First-principles data

1. In2AlN3 (#156): DFT (r2SCAN) (remark: without LO-TO splitting) highest zone-center phonon 788 cm-1
2. β-zirconium nitride chloride, at 1.5 GPa: PBE+D3(BJ) (remark: without LO-TO splitting) highest zone-center phonon 607 cm-1 [measured: ZrNCl (R-3m) at ambient pressure: highest zone-centre phonon = 605 cm⁻¹ (Raman scattering)]
3. cubic vanadium carbide: PET-OMAD-S (machine-learned potential) (remark: without LO-TO splitting) highest zone-center phonon 570 cm-1
4. ordered Sn0.5Ge0.5 (#12): DFT (LDA) (remark: without LO-TO splitting) highest zone-center phonon 168 cm-1
5. InAlAsSb (Pmm2), +3.6% uniaxial strain along [001]: vdW-DF-cx (remark: without LO-TO splitting) highest zone-center phonon 328 cm-1
6. Sr2TiNbO6 (#123): DFT-PBEsol (remark: without LO-TO splitting) highest zone-center phonon 674 cm-1
7. Cd2Al3InSe8 (#5): PET-MAD-S 1.6 (machine-learned potential) (remark: without LO-TO splitting) highest zone-center phonon 383 cm-1
8. LaBiFe2O6 (#155): MACE-MPA-0 (machine-learned potential) (remark: without LO-TO splitting) highest zone-center phonon 479 cm-1
9. Ge3SiC2 (P3m1): GFN1-xTB (tight binding) (remark: without LO-TO splitting) highest zone-center phonon 706 cm-1
10. HfTaCSi (#160): PET-MAD-S 1.6 (machine-learned potential) (remark: without LO-TO splitting) highest zone-center phonon 613 cm-1
11. Cs2LiAlI6 (#123): MACE-MPA-0 (machine-learned potential) (remark: without LO-TO splitting) highest zone-center phonon 306 cm-1
12. Ca2ZrTiO6 (#99): rigid-ion Morse (force field) (remark: without LO-TO splitting) highest zone-center phonon 1015 cm-1
13. BiSbS3 (R3m): PBE+D3 (remark: without LO-TO splitting) highest zone-center phonon 274 cm-1
14. MgGe2TeO6 (Fm-3m): DFT-PBE (remark: without LO-TO splitting) highest zone-center phonon 810 cm-1
15. SnO2 (tin dioxide) (#122): DFT-PBEsol (remark: without LO-TO splitting) highest zone-center phonon 787 cm-1 [measured: SnO2 (rutile, P42/mnm): highest zone-centre phonon = 776 cm⁻¹ (B2g Raman)]
16. cubic hafnium oxide (#225): DFT-PBEsol (remark: without LO-TO splitting) highest zone-center phonon 590 cm-1 [measured: HfO2 (P21/c): highest zone-centre phonon = 773 cm⁻¹ (Raman scattering)]
17. tetragonal LiYO2 (#141): MACE-MPA-0+D3(BJ) (machine-learned potential) (remark: without LO-TO splitting) highest zone-center phonon 473 cm-1
18. Sc3InGa2N6 (#156), -1.2% biaxial strain in the (0001) plane: DFT (r2SCAN) (remark: without LO-TO splitting) highest zone-center phonon 695 cm-1
19. InGa3B2P6 (#115): PET-OMAD-S (machine-learned potential) (remark: without LO-TO splitting) highest zone-center phonon 638 cm-1
20. CoFeB (#46): PET-OMat-S (machine-learned potential) (remark: without LO-TO splitting) highest zone-center phonon 532 cm-1
21. LuCuNCl (#156): DFT-PBEsol (remark: without LO-TO splitting) highest zone-center phonon 637 cm-1
22. AgIn (#123), +3.6% biaxial strain in the (001) plane: DFT-PBE (remark: without LO-TO splitting) highest zone-center phonon 117 cm-1
23. GeSSe, sheet, on the lattice of SnSSe: revPBE (remark: without LO-TO splitting) highest zone-center phonon 306 cm-1
24. Rb5Ag3 (P3m1): PET-OMat-S (machine-learned potential) (remark: without LO-TO splitting) highest zone-center phonon 108 cm-1